DFT results

| Crystal | Space group | Case | Method | Magnetic moment per atom [μB/atom] | experimental value |
|---|---|---|---|---|---|
| AgLiMn<sub>2</sub>O<sub>4</sub> (silver lithium manganese oxide) | Pmm2 | - | DFT-PBE | 1.0 | - |
| CuMnSb (copper manganese antimonide) | I-4m2 | +2% (001) biaxial strain | WC | 0.0 | - |
| K<sub>2</sub>Cr<sub>8</sub>O<sub>17</sub> (potassium chromium oxide) | C2/m | - | PBE+U | 0.6 | - |
| Fe-Pt-Pd-Ni compound Fe<sub>2</sub>Pt<sub>2</sub>PdNi<sub>3</sub> | Pmm2 | - | DFT-PBEsol | 1.2 | - |
| Fe-Co-Ni compound FeCoNi | P2/m | under uniaxial strain of +1.6% in the [001] direction | DFT-PBEsol | 1.7 | unstrained Fe0.3333Co0.3333Ni0.3333 (alloy, Fm-3m): saturation moment per atom 1.7 μB (5 K, SQUID magnetometry) |
| PbRuO<sub>3</sub> (lead ruthenium oxide) | Pm-3m | - | DFT-r2SCAN | 0.4 | - |
| HfVSSe<sub>3</sub> | P3m1 | under uniaxial strain of +2% in the [11-20] direction, other dimensions fixed | PBE+D3(BJ) | 0.2 | - |
| RuIr2TaO8 | Cmm2 | - | DFT-PBEsol | 0.0 | - |